BaGa4O7 [C2/c, #15], point defect S_O (site 3 of 4), 1/14 substitution
functional: hybrid DFT (HSE06)
computed maximum bandgap in the neighbourhood of the Fermi energy: 3.997 eV
computed HOMO-LUMO gap: 3.997 eV

YCoSi [P4/nmm, #129], (100) face, 9.8 Å thick layer
functional: r²SCAN+rVV10
E_surf: 1.88 J/m2

Al6B2N2AsP5 [P1]
functional: DFT (PBEsol)
remark: doubtful: it relaxed to a cell whose proportions differ from the given one's by over 8%
atomic volume: 15.7 Å^3/atom

Ba5Ag3 [Fmmm, #69], neutral point defect He_i, Ba-rich environment, 32 atoms per supercell
functional: hybrid DFT (HSE06)
remark: doubtful: it includes the strain energy of another functional's geometry
defect formation enthalpy ΔHf: 0.75 eV

Sb2Se3 [P21/m, #11], point defect Br_Se (site 3 of 3), 1/24 substitution
functional: DFT (r2SCAN)
remark: doubtful: the cells may differ in a second way, such as a distortion that only some of them made, so their differences needn't come from the stated change
unit-cell edge length a: 6.535 Å
unit cell dimension b: 4.125 Å
c lattice constant: 11.34 Å
average distance from the dopant site to its 5 nearest neighbors: 3.288 Å
relative change in mean atomic volume: 1.958 %

Sr2ZrAlO6 [Fm-3m, #225], neutral point defect V_Sr, 30-atom supercell
functional: DFT (PBEsol)
N(E) within ~0.4 eV of EF: 0.661 states/eV per atom

BaSr3S4 [P4/mmm], (110) surface, 9.1 Å film
functional: DFT (r2SCAN)
computed smallest direct gap: 2.805 eV

PuSi [Pnma, #62], point defect Ge_Si, doped with 12.5% germanium
functional: DFT-LDA
N(E) within ~0.4 eV of EF: 2.913 states/eV per atom
spin polarization near EF: 79.80 %
total spin magnetic moment of the cell: 45.24 Bohr magnetons
highest spin moment of any atom: 4.916 Bohr magnetons

Ba2Sb2AsP3 [P1]
functional: LAK
remark: doubtful: it includes the strain energy of another functional's geometry
formation energy from the elements: -0.66 eV atom⁻¹

YGaAl6N8 [P-42m, #111], point defect Ca_Y, 1/4 substitution
functional: DFT (PBEsol)
total spin magnetic moment of the cell: 1 Bohr magnetons
highest spin moment of any atom: 0.116 Bohr magnetons

Fe [R-3m, #166], (0001) face, 19.3 Å thick layer
functional: DFT (PBEsol)
E_surf: 3.14 J/m2
experiment: Fe (phase not stated): mean surface energy = 2 J/m² (high temperature, creep of wires)

TaSn2 [P6222], (11-20) surface, 6.2 Å film
functional: hybrid DFT (HSE06)
work function: 4.20 eV

hexagonal perovskite Ba5Ta4O15, point defect Na_Ta (3-fold site), 1/4 substitution
functional: SCAN
total spin magnetic moment of the cell: 4 Bohr magnetons
highest spin moment of any atom: 0.946 Bohr magnetons

Fe3Co5Ni2 [Cm, #8]
functional: DFT (PBEsol)
formation energy from the elements: 0.04 eV atom⁻¹

In2Al2N3As [Pm, #6], neutral point defect V_Al (site 3 of 4), 32-atom simulation cell, with respect to the elemental phases
functional: DFT (PBEsol)
defect formation enthalpy ΔHf: 5.28 eV

Cu3V2O8 [P-1], Ge substituting for V, 1 in 4
functional: hybrid DFT (HSE06)
computed maximum bandgap in the neighbourhood of the Fermi energy: 1.893 eV
computed HOMO-LUMO gap: 1.893 eV
highest spin moment of any atom: 0.769 Bohr magnetons
experiment: undoped Cu3V2O8 (P-1): band gap = 2.18 eV (powder, diffuse reflectance)